{"formula": "TiAu2", "sg": "I4/mmm", "xc": "hybrid DFT (HSE06)", "volume per atom [Å³/atom]": 16.9, "measured": "volume = 16.74 Å³/atom (diffraction)"}
{"formula": "NaSmP2S6", "sg": "P21/c", "xc": "vdW-DF2", "volume per atom [Å³/atom]": 23.8, "measured": "volume = 21.80 Å³/atom (diffraction)"}